Calculated properties

crystal	space group	method	remark	formation energy per atom [eV atom⁻¹]	expt.
BeZnS2	P-4m2	PET-OMat-S+D3(BJ) (machine-learned potential)	-	-0.98	-
In2AlGa3As6	P1	optB88-vdW	doubtful: it includes the strain energy of another functional's geometry	-0.32	-
YPdRhGe2	I-4m2	MS-B86bl	-	-0.90	-
Ba2ZrTiO6	Fm-3m	DFT-HSE06	doubtful: it includes the strain energy of another functional's geometry	-3.38	-
Ba4SrTe5	I4/mmm	rev-vdW-DF2	-	-1.81	-
CSi9	R3m	DFT-r2SCAN	-	0.19	-
lead pyroantimonate	Imma	r²SCAN+rVV10	-	-1.57	-
AuCu3	Pmmm	DFT-HSE06	doubtful: it includes the strain energy of another functional's geometry	-0.04	AuCu3 (L12, Pm-3m): formation enthalpy -26.8 kJ/mol
CdSbSe3	R-3	r²SCAN+D3(BJ)	-	-0.30	-
TaVMn4Ga2	I4/mmm	DFT-PBEsol	doubtful	-0.22	-
Sr3GeN3	R-3	r²SCAN+SOC	-	-0.81	-
Cd5MgS4TeSe	Pm	DFT-PBEsol	-	-0.68	-
Au2ZnSnSTe3	Cm	r²SCAN+SOC	doubtful: it includes the strain energy of another functional's geometry	-0.19	-
Ag4CaSb2	R-3m	DFT-r2SCAN	-	-0.32	-
InAlS2	I4/mcm	SCAN+rVV10	doubtful: it includes the strain energy of another functional's geometry	-1.05	-
Gd5In	P4/mmm	DFT-r2SCAN	doubtful: it relaxed to a cell whose proportions differ from the given one's by over 8%	-0.19	-
CuSiAsTe	R3m	DFT-r2SCAN	-	-0.03	-
TiMoNiAu	P4mm	SevenNet-l3i5 (machine-learned potential)	-	-0.22	-
CSi5	Imm2	DFT (LDA)	doubtful: it includes the strain energy of another functional's geometry	0.12	-
Sc2Cu2Zn	Immm	WC	doubtful: it includes the strain energy of another functional's geometry	-0.29	-
Ba2HfOS3	Immm	DFT-PBEsol	-	-2.36	-
Ag4Cd2InGa	Cmmm	DFT-HSE06	-	-0.03	-
BaCa2S3	P-3m1	RPA@r²SCAN	-	-2.47	-
RuGa2	I4/mmm	PET-OMAD-S (machine-learned potential)	-	-0.37	RuGa2 (Fddd): formation enthalpy -123 kJ/mol (powder, high-temperature direct synthesis calorimetry)